MnFeZn4 in P4/mmm, +1.6% uniaxial strain along [100]
functional: HSE
magnetic moment: 1.16 μB per atom

GaNi₂Co in P4/mmm, on the lattice of PtNi2Ga
functional: DFT-LDA
magnetic moment: 0.47 μB per atom

Ir₂RuVO₈ in Immm
functional: MN15-L
remark: doubtful: the cells may be in different spin or electronic states, so their differences needn't come from the stated change
magnetic moment: 0.11 μB per atom

Ag₃Ti in P6₃/mmc, -2% biaxial strain in the (0001) plane
functional: r2SCAN-L
magnetic moment: 0.38 μB per atom

MgFeF6 in R-3, +2.4% biaxial strain in the (0001) plane, other dimensions held
functional: GGA-PBEsol
remark: doubtful: two programs disagree under PBEsol
magnetic moment: 0.50 μB per atom

ScPrSi in I4/mmm
functional: HSE
magnetic moment: 0.98 μB per atom

L12-ordered CoNi₃
functional: GGA-PBEsol
magnetic moment: 0.90 μB per atom
observed: Co0.25Ni0.75 (alloy, Fm-3m): saturation moment per atom 0.89 μB

NiFe₅ in P4/mmm, +1.5% uniaxial strain along [001]
functional: DFT-LDA
remark: not the ground state
magnetic moment: 2.13 μB per atom

Mn₄Pr₂Si₃Ge in Amm2
functional: PBEsol+SOC
remark: doubtful
magnetic moment: 1.02 μB per atom

In₉MoNb₂ in Fmmm
functional: GGA-PBEsol
magnetic moment: 0.05 μB per atom

MnSe in Cmc21
functional: GAM
magnetic moment: 0.00 μB per atom

AuFeSr₂O₆ in R3̄
functional: r2SCAN+SOC
remark: not the ground state
magnetic moment: 0.41 μB per atom

Pd₂CoAgAs₂ in P4̄m2
functional: r2SCAN+rVV10
magnetic moment: 0.26 μB per atom

quaternary Heusler MnCoNiSn in F-43m, -1% biaxial strain in the (001) plane
functional: HSE
magnetic moment: 1.51 μB per atom
observed: unstrained MnCoNiSn (F-43m): saturation moment per atom 1.2 μB (5 K, magnetisation isotherm to 50 kOe)

Fe₅Mn₃ in R32
functional: MS-B86bl
remark: doubtful: it relaxed to a cell whose proportions differ from the given one's by over 8%
magnetic moment: 1.29 μB per atom

NiAgScMg in F4̄3m, on the lattice of MgScPdNi
functional: DFT-LDA
magnetic moment: 0.00 μB per atom